Simulation summary

When tungsten molybdenum titanium carbide (WMo3TiC5) in Amm2, no. 38 (lattice parameters set to WMo3CrC5 values) is calculated with MS-PBEl, the calculated bandgap is 0.00 eV. When hafnium titanium silicide (HfTi2Si3) in C2, no. 5 is calculated with LDA, the calculated bandgap is 0.00 eV. When lead zinc selenide (Pb5ZnSe6) in C2/m, no. 12 ([001] axis strained by +3%, remaining dimensions unchanged) is calculated with HSE06, the calculated bandgap is 1.10 eV. When tin sulfide (SnS2) in P21/c, no. 14 (-3% (100) biaxial strain, out-of-plane dimension fixed) is calculated with rev-vdW-DF2, the calculated bandgap is 1.36 eV. As measured, unstrained SnS2 (2H polytype, hexagonal layered, P-3m1) has a band gap of 2.48 eV (single crystal, 0 K, FTIR optical absorption). We ran PBEsol+U on strontium molybdenum oxide (Sr3MoO6) in C2/m, no. 12 and found that its calculated bandgap is 2.59 eV. When iron rhodium germanide (FeRh2Ge) in I4/mmm, no. 139 (↑↑ spin arrangement) is calculated with MGGAC, the calculated bandgap is 0.00 eV. We ran HSE06+D3(BJ) on C4H5IN2O in P-1, no. 2 (external pressure of 8 GPa) and found that its calculated bandgap is 4.25 eV. When Lu5FeAg4 in P4/mmm (on the lattice of Sc5FeAg4) is calculated with r2SCAN, the calculated bandgap is 0.00 eV. When strontium calcium platinum antimonide (SrCaPt4Sb4) in P4mm, no. 99 (+4.5% (001) biaxial strain, out-of-plane dimension fixed) is calculated with r2SCAN, the calculated bandgap is 0.00 eV. When Ta2W3Ti2 in R-3m (on the lattice of Ta2W3Mo2) is calculated with PBEsol, the calculated bandgap is 0.00 eV. We ran HSE06 on lutetium copper arsenide (LuCu2As2) in P-3m1, no. 164 and found that its calculated bandgap is 0.00 eV. When the Sc-Ag-Cu-Al compound Sc4Ag2CuAl in R-3m, no. 166 is calculated with HSE03, the calculated bandgap is 0.00 eV.